Calculated properties

With HSE06 hybrid DFT, we obtain for tetragonal Bi1 Li2 Mg2 Sb1 (space group P4mm) a theoretical E_gap of 0.9 eV.
With HSE06 hybrid DFT, we obtain for LiInAs (space group P-3m1) a theoretical E_gap of 0.5 eV.
With rVV10, we obtain for trigonal C1 V2 (space group P-3m1) a density of states N(E) averaged over approximately EF ± 0.2 eV of 0.513 states/eV per atom.
Calculations on monoclinic Ge1 I2 Sr4 Te1 (space group P2/m) (+3% strain applied along the [100] axis) with PET-OMAD-S (machine-learned potential) yield an atomic volume of 38 Å3/atom.
Calculations on trigonal Ca1 Mn2 P2 (space group P-3m1) (-1.5% strain applied along the [0001] axis) with DFT (PBEsol) yield a density of states N(E) averaged over approximately EF ± 0.2 eV of 0.678 states/eV per atom, a spin polarization ratio near the Fermi energy of 10.22 %, a largest atomic spin magnetic moment of 1.632 μB, an elastic strain energy of 1.877 meV atom⁻¹ and a uniaxial normal stress (compression negative) of -2.467 GPa. In the lab, Ca1 Mn2 P2 (P-3m1) shows an ordered moment of 4.2 μB (for Mn, give or take 0.5, at a low temperature, by neutron diffraction, on a single crystal).
With HSE06 hybrid DFT, we obtain for tetragonal Ag1 Cu1 Ga1 In1 Te4 (space group I-4) a heat of formation of -0.4 eV/atom.
Calculations on W3Mo2Ru (space group P4/mmm) with PET-OMAD-S (machine-learned potential) yield an atomic volume of 15 Å3/atom.
With r2SCAN+D4, we obtain for monoclinic Al1 Ga3 P1 Sb3 (space group Cm) a heat of formation of -0.3 eV/atom.
Calculations on hexagonal Cs1 Cu1 S1 (space group P6_3/mmc) with DFT (PBEsol) (remark: doubtful: the gap is so narrow that the bands may be inverted) yield a directionally averaged hole effective mass (harmonic mean) of 0.279 m0.
With HSE06 hybrid DFT, we obtain for tetragonal As1 Ga1 (space group P4_2/mnm) (remark: without LO-TO splitting) a highest phonon wavenumber at q = 0 (without LO–TO splitting) of 285 1/cm. In experiments on As1 Ga1 (F-43m), the highest zone-centre phonon is 269.1 cm⁻¹ (polycrystal, 295 K, micro-Raman).
Calculations on tetragonal Ba2 In2 O5 (space group I-42m) with r2SCAN meta-GGA (remark: without LO-TO splitting) yield a highest phonon wavenumber at q = 0 (without LO–TO splitting) of 696 1/cm.
With WC, we obtain for monoclinic ordered Cs0.25Rb0.75Te (space group Pm) a theoretical E_gap of 0.8 eV.
Calculations on hexagonal B1 C1 Na1 (space group P6_3/mmc) ((0001)-plane biaxial strain: +3%, cell clamped out of plane) with r2SCAN+D3(BJ)-ATM yield an elastic strain energy of 28.70 meV atom⁻¹ and a mean biaxial stress (tension positive) of 15.32 GPa.
Calculations on tetragonal Na1 Nb1 O4 Rb2 (space group I-42m) with r2SCAN meta-GGA (remark: doubtful) yield a directionally averaged hole effective mass (harmonic mean) of 2.911 m0.
Calculations on tetragonal Ca1 Se2 Sn1 (space group P4/mmm) with r2SCAN meta-GGA yield a crystallographic density Dx of 4.910 g/cm^3, an average distance from each atom to its closest neighbor of 2.990 Å, a mean interatomic distance between tin and its 6 nearest neighbouring atoms of 2.992 Å and a mean interatomic distance between calcium and its 6 nearest neighbouring atoms of 2.992 Å.
Calculations on monoclinic Be1 Mg3 Se1 Te3 (space group Cm) with DFT-LDA (remark: doubtful: it includes the strain energy of another functional's geometry) yield a heat of formation of -0.8 eV/atom.
With r2SCAN meta-GGA, we obtain for rhombohedral ordered Sn0.2Ge0.8 (space group R3m) (at 3 gigapascals) a relative volume change of -4.272 %.
Calculations on orthorhombic Ag1 Ga2 La1 Zn1 (space group F222) with r2SCAN+SOC yield a theoretical E_gap of 0.0 eV.
Calculations on cubic Hf1 Pd3 (space group Pm-3m) with DFT-LDA yield a density of states N(E) averaged over approximately EF ± 0.2 eV of 0.274 states/eV per atom and an average vF of 2.868 10⁵ m/s.
Calculations on TiNb2Mo (space group F-43m) with HSE06 hybrid DFT yield a compression modulus of 184 GPa.
With r2SCAN+D3(BJ), we obtain for trigonal Al2 Ca2 Se5 (space group P-3m1) a theoretical smallest direct gap of 1.384 eV.
With r2SCAN meta-GGA, we obtain for trigonal Br6 In1 Mg1 Rb1 (space group P312) (in the unit cell of RbCdInBr6) (remark: without LO-TO splitting) a highest phonon wavenumber at q = 0 (without LO–TO splitting) of 239 1/cm.
With r2SCAN meta-GGA, we obtain for rhombohedral Br1 Cl2 Rb1 (space group R-3m) a compression modulus of 14 GPa.
Calculations on cubic Ge1 Re1 (space group P2_13) with r2SCAN+SOC yield an atomic volume of 15 Å3/atom.
Calculations on tetragonal Ag1 Cd1 Sc2 (space group P4/mmm) with MS2 yield an atomic volume of 21 Å3/atom.
Calculations on monoclinic Ag1 Al1 O8 Se2 (space group C2/m) with DFT (PBEsol) yield a polycrystalline shear modulus in the Voigt-Reuss-Hill approximation of 24.61 GPa, an E_VRH of 62.48 GPa, a Poisson's ratio (Voigt–Reuss–Hill average) of 0.269, a polycrystalline P-wave velocity of 4.196 km s⁻¹ and a transverse sound velocity vt of the polycrystalline aggregate of 2.357 km s⁻¹.
Calculations on trigonal Hf1 O1 Zr1 (space group P3m1) with r2SCAN+rVV10 yield an atomic volume of 16 Å3/atom.
With DFT (PBEsol), we obtain for triclinic Ag2 Al1 Ga1 Te6 Zn2 (space group P1) (at 3 gigapascals) an atomic volume of 28 Å3/atom.
Calculations on Hf3Zn (space group P4/mmm) with DFT (PBEsol) yield a compression modulus of 116 GPa.
Calculations on cubic H6 Lu1 Na1 Ru1 (space group F-43m) with DFT (PBEsol) yield a theoretical smallest direct gap of 2.569 eV.
With DFT (PBEsol), we obtain for tetragonal In1 N4 Sc1 Y2 (space group P4mm) ((001) in-plane biaxial strain of +2%) a theoretical smallest direct gap of 0.397 eV.
Calculations on monoclinic Br2 I1 In1 (space group C2/m) with rVV10 yield a heat of formation of -0.7 eV/atom.